Computed values

* 2H-tantalum disulfide, two-dimensional crystal, 1L nanosheet: PBE+D3(BJ) enthalpy of formation -1.08 eV/atom
* CuO [P42/mmc], (101) surface, 5.1 Å film: PBEsol+D3(BJ) N(E) within ~0.2 eV of EF 0.720 states/eV per atom
* orthorhombic aluminum oxychloride [Pmmn, no. 59], two-dimensional crystal, 3-layer slab: HSE06@PBE E_vac − E_CBM 1.41 eV
* monoclinic ordered SiSe₀.₅S₁.₅ [Cm, no. 8]: PET-MAD-S 1.6+D3(BJ) (machine-learned potential) enthalpy of formation -0.74 eV/atom
* β-gallium oxide, (100) surface, thickness t = 11.9 Å: revPBE ionisation energy 6.88 eV
* trigonal CIPSe [P-31c, no. 163]: PBE+D3(BJ) lattice constant a 6.353 Å, lattice parameter c 12.96 Å, volumetric mass density 5.237 g cm⁻³, nearest-neighbor distance averaged over all atoms 2.313 Å, average interlayer spacing 6.478 Å [experiment: a = 6.402, c = 13.35 Å (powder, X-ray diffraction)]
* GeBi₂Te₄, substitutional Sb impurity at the Te site (3-fold site) in a sheet, substituted fraction x = 1/16: DFT (PBE) energy of substitution 1.17 eV
* trigonal In₃SbBi₂ [P3m1, no. 156]: revPBE N(E) within ~0.4 eV of EF 0.115 states/eV per atom, GH 15.19 GPa, Young's modulus (Voigt–Reuss–Hill average) 39.05 GPa, elastic stiffness constant C11 53.39 GPa, elastic stiffness constant C12 20.34 GPa, elastic stiffness constant C13 17.24 GPa
* orthorhombic ordered Hf₀.₂₅Zr₀.₇₅O₂ [Amm2, no. 38], neutral Zr-site vacancy (site 1 of 2), 24-atom cell, chemical potentials of the pure elements: DFT-LDA (remark: doubtful: it includes the strain energy of another functional's geometry) defect formation enthalpy ΔHf 17.78 eV
* orthorhombic CsGdCdTe₃ [Cmcm, no. 63], neutral native Te interstitial, supercell size: 36 atoms: HSE06 hybrid DFT largest atomic spin magnetic moment 6.885 μ_B
* hexagonal MoRu₅ [P-6m2, no. 187]: LDA (VWN) N(E) within ~0.4 eV of EF 0.871 states/eV per atom
* orthorhombic ordered Sc₀.₅In₀.₂₅Al₀.₂₅N [Pmmm, no. 47]: AM05 volume 10.9 Å³ per atom